First-principles data

Measurements on unstrained BP (zinc blende, F-43m) find a highest zone-centre phonon of 794 cm⁻¹ (300 K, Raman scattering). wurtzite BP in P63mc (+0.8% uniaxial strain along [11-20]) was studied in r²SCAN (remark: without LO-TO splitting), where its highest Γ-point phonon frequency equals 814 1/cm.
Within AM05, BePbSb2 in I-42d (-1% biaxial strain in the (100) plane) is found to have a DOS near EF (about ±0.2 eV) of 0.146 states/eV per atom, an energy relative to the unstrained structure of 1.242 meV per atom and a ⟨σ∥⟩ (tension positive) of -0.684 GPa.
Na₂CaHfTe₄ in No. 10 (at 2 gigapascals) was studied in TASK, where its calculated E_gap equals 1.0 eV.
Within HSE, CuSbS in No. 62 (with the lattice vectors of CuSbSe) is found to have a calculated smallest valence-to-conduction band gap at the same k-point of 0.776 eV.
Zn₃InAl in No. 186 was studied in HSE (remark: doubtful: the k-mesh, or the interpolation on it, may be too coarse), where its DOS near EF (about ±0.2 eV) equals 0.279 states/eV per atom.
MoVS2Se2 in P3m1 (at 3 GPa) was studied in r2SCAN+D3(BJ), where its volume per atom equals 18 Å3/atom.
Within r²SCAN, Ti₃Mo₂Cu in No. 123 is found to have a volume per atom of 15 Å3/atom.
chalcopyrite LiInS₂ was studied in TM, where its ΔHf equals -1.0 eV per atom.
In the lab, CuGaTe2 (I-42d) shows a band gap of 1.23 eV (chalcopyrite). Within HSE, chalcopyrite CuGaTe2 in I-42d is found to have a calculated E_gap of 1.3 eV.
MgZnSnO₄ in No. 74 was studied in AK13 (remark: doubtful), where its mh* (harmonic average over directions) equals 1.404 m0.
Within r²SCAN, Al₂CO in No. 115 is found to have a bulk modulus of 165 GPa.
Within PBEsol+DMFT, MgYPdRh in F-43m is found to have a largest local d moment surviving at long times in the paramagnet of 0.025 Bohr magnetons, a maximum equal-time d-shell moment of 1.074 Bohr magnetons and a quasiparticle mass enhancement 1/Z of 1.039.
Ga₂NAs in No. 156 was studied in r²SCAN, where its DOS near EF (about ±0.2 eV) equals 0.110 states/eV per atom, its free-carrier plasma energy averaged over all directions equals 2.362 eV, its intraband plasma energy for polarisation parallel to the basal plane equals 2.600 eV, its direction-averaged ρλ equals 51.38 10⁻¹⁶ Ω m² and its ab-plane ρ × λ equals 41.03 10⁻¹⁶ Ω m².
Within GGA-PBEsol, K₃P in No. 194 (+3.6% biaxial (0001) strain at constant perpendicular cell length) is found to have a calculated smallest valence-to-conduction band gap at the same k-point of 0.194 eV.
Within r²SCAN, CsAuMgTe₂ in No. 67 ((010) in-plane biaxial strain of +3%) is found to have a volume per atom of 38 Å3/atom.
Within HSE, PdAgZn in No. 107 (remark: doubtful: it relaxed to a cell whose proportions differ from the given one's by over 8%) is found to have a bulk modulus of 110 GPa.
When unstrained SnS (Pnma) is measured, the band gap is 1.09 eV. α-SnS in No. 62 ((001) in-plane biaxial strain of -1.5%) was studied in HSE, where its calculated E_gap equals 1.3 eV.
Within r²SCAN, Pb₃ZnSeTe₃ in No. 6 is found to have a mean bond length between the Pb site and its 4 nearest neighbours of 3.146 Å.
Within GGA-PBEsol, In₂CoNiSb₂ in No. 160 (remark: without LO-TO splitting) is found to have a highest Γ-point phonon frequency of 198 1/cm.
Within rVV10, Sc₃AsSe₃Te₃ in No. 160 is found to have a volume per atom of 27 Å3/atom.
SrSiSO₆ in No. 149 was studied in r²SCAN, where its electron band mass equals 0.61 m0.
Experiment gives unstrained FeS (P4/nmm) a volume of 16.98 Å³/atom (diffraction). Within LDA, FeS in No. 129 (uniaxially strained by -2% along [100]) is found to have a volume per atom of 15 Å3/atom.
Within PET-OMAD-S (machine-learned potential), SnZn₃Se₂Te₂ in No. 38 is found to have a Hill shear modulus of 21.13 GPa, an E_Hill of 54.92 GPa, a polycrystalline Poisson's ratio ν (Hill average) of 0.300, a longitudinal wave velocity of the polycrystalline aggregate of 3.610 km/s, a transverse wave speed cT in a polycrystalline solid of 1.931 km/s and a Debye temperature ΘD from the average sound velocity of 214.9 K.
Lu4Se3S3 in Pmc21 was studied in GGA-PBEsol, where its electron band mass equals 0.32 m0.
BaTa₂S₆ in No. 162 was studied in LDA, where its C44 equals 9.86 GPa.
In experiments on SnCu (P63/mmc), the volume is 19.33 Å³/atom (diffraction). SnCu in No. 191 was studied in LDA, where its volume per atom equals 18 Å3/atom.
CaMg2WO6 in R3 was studied in vdW-DF2 (remark: doubtful), where its mh* (harmonic average over directions) equals 4.510 m0.
AuSbSn in No. 216 was studied in r²SCAN, where its volume per atom equals 26 Å3/atom.
Within DD-RSH-CAM, AlGa₃S₂Te₄ in No. 1 is found to have a calculated E_gap of 2.8 eV.
In₂AuBi₃ in No. 8 was studied in HSE, where its calculated E_gap equals 0.0 eV.
Within HSE, LaY₄Ag in No. 123 is found to have a C33 of 52.58 GPa, a C44 of 28.38 GPa, a polycrystalline Poisson's ratio ν (Hill average) of 0.275, a longitudinal wave velocity of the polycrystalline aggregate of 3.543 km/s, a transverse wave speed cT in a polycrystalline solid of 1.974 km/s and a Debye temperature ΘD from the average sound velocity of 206.8 K.
Within r2SCAN+D3(BJ), monoclinic AlNbO₄ is found to have an ε∞ (isotropic average) of 3.915 and a long-wavelength refractive index n∞ averaged over polarisation directions of 1.979.